DFT results

Experiment gives NiSi (Pnma) a volume of 12.15 Å³/atom (diffraction). According to r2SCAN, NiSi (Pmmm, No. 47) has a V/N of 10.9 A^3/atom. According to WC, Ce2CoNiN (P4/mmm, No. 123) has a V/N of 16.9 A^3/atom.